DFT results

Task: estimate the OFR2 result for trigonal barium silicide (P-3m1) (remark: doubtful: it includes the strain energy of another functional's geometry).
Answer: formation energy -0.4 eV/atom
Experimentally, BaSi2 (Pnma) has a formation enthalpy of -140 kJ/mol (powder, Knudsen effusion vapour pressures).

Q: What does r2SCAN meta-GGA give for In substituting for Pd in LaPd2Al3 (P6/mmm) (1 in 12)?
A: The lattice constant a is 5.522 Å, the lattice constant c is 4.278 Å, the mean distance from the doped site to its 6 nearest neighbours is 2.787 Å and the change in volume per atom is 1.496 %.

Task: estimate the HSE06 hybrid DFT result for CeOBiS2 (P4/nmm) (remark: doubtful: it includes the strain energy of another functional's geometry).
Answer: formation energy -1.9 eV/atom

Q: What does HSE06 hybrid DFT give for the FeNiZn2 (110) surface (P4/mmm) (3.7 Å film) (remark: doubtful: it includes the strain energy of another functional's geometry)?
A: The surface energy is 1.5 J/m2.

Task: estimate the DFT-LDA result for Hf3C (P6322).
Answer: theoretical band gap 0.0 eV

Q: What does PET-MAD-S 1.6 (machine-learned potential) give for neutral antisite ruthenium on the rhodium sublattice (site 1 of 2) in RuRh3Al4 (Pmmm) (32-atom cell, from the pure elements)?
A: The formation energy is 0.7 eV.

Q: What does PET-OMAD-S (machine-learned potential) give for Ti2Al3 (I4/mmm)?
A: The bulk modulus is 91 GPa.

Task: estimate the PBEsol+D3 result for a sheet of InSb3STe5 (Cm) (1 layer) (remark: doubtful).
Answer: electron affinity 4.7 eV

Q: What does r2SCAN+rVV10 give for the HfZr4Ag (110) surface (P4/mmm) (8.8 Å film)?
A: The work function is 3.9 eV.

Task: estimate the OFR2 result for cadmium at the hafnium position in AlB2-type hafnium diboride (1 in 8) (remark: doubtful: it includes the strain energy of another functional's geometry).
Answer: substitution energy 5.9 eV

Task: estimate the DFT-LDA result for the Mg6S5Se (010) surface (C2/m) (5.5 Å film).
Answer: ionization energy 4.9 eV

Q: What does DFT (PBEsol) give for the (100) surface of Rb5Au3O2 (Pbam) (11.0 Å film)?
A: The theoretical smallest direct gap is 0.713 eV.

Q: What does DFT (PBEsol) give for Ti substituting for Ta (site 3 of 3) in HfTa3C3 (R3m) (1 in 12)?
A: The substitution energy is -0.1 eV.

Task: estimate the WC result for Cd substituting for Al in CrCuAl (P4/nmm) (1 in 8) (remark: doubtful: it includes the strain energy of another functional's geometry).
Answer: substitution energy 1.5 eV

Q: What does r2SCAN meta-GGA give for the orthorhombic palladium monogermanide (110) surface (4.5 Å film)?
A: The work function is 4.7 eV.

Q: What does HSE06 hybrid DFT give for AuGaS2 (R-3m)?
A: The formation energy is -0.5 eV/atom.

Task: estimate the DD-r2SCANH result for silicon at the tungsten position in sanmartinite (zinc tungsten oxide) (1 in 4).
Answer: theoretical gap between filled and empty levels 3.257 eV, net spin moment of the cell 2 μB and largest spin moment on one atom 0.787 μB

Task: estimate the DFT-LDA result for Tl5HgNb2S8 (C2) (middle pair) (remark: doubtful: it includes the strain energy of another functional's geometry).
Answer: interaction energy of the pair (negative for attraction) -0.732 eV

Q: What does r2SCAN meta-GGA give for MgScTiS4 (Imma)?
A: The lattice constant a is 7.376 Å, the lattice constant b is 7.490 Å and the lattice constant c is 10.53 Å.

Task: estimate the r2SCAN meta-GGA result for cobalt at the molybdenum position in A15 Mo3Al (4.17% Co).
Answer: lattice constant a 4.931 Å, mean distance from the doped site to its 14 nearest neighbours 2.855 Å and change in volume per atom -0.913 %

Task: estimate the HSE06 hybrid DFT result for a neutral vacant molybdenum site in Ta3W2Mo (Pm) (36-atom cell, from the pure elements) (remark: doubtful: it includes the strain energy of another functional's geometry).
Answer: formation energy 4.4 eV

Q: What does MACE-MPA-0 (machine-learned potential) give for V4In2CN (P-3m1)?
A: The lowest optical phonon at the zone centre (negative if imaginary) is 49.50 cm⁻¹.

Q: What does DFT-LDA give for the (010) surface of Ti5In (Amm2) (8.8 Å film) (remark: doubtful: it includes the strain energy of another functional's geometry)?
A: The surface energy is 1.9 J/m2.

Q: What does DFT-LDA give for iron at the tin position in Sn2TiO4 (P42/mbc) (1 in 8) (remark: doubtful)?
A: The theoretical widest gap near the Fermi level is 0.418 eV.
Experimentally, undoped Sn2TiO4 (P42/mbc) has a band gap of 1.5 eV (powder, surface photovoltage spectroscopy).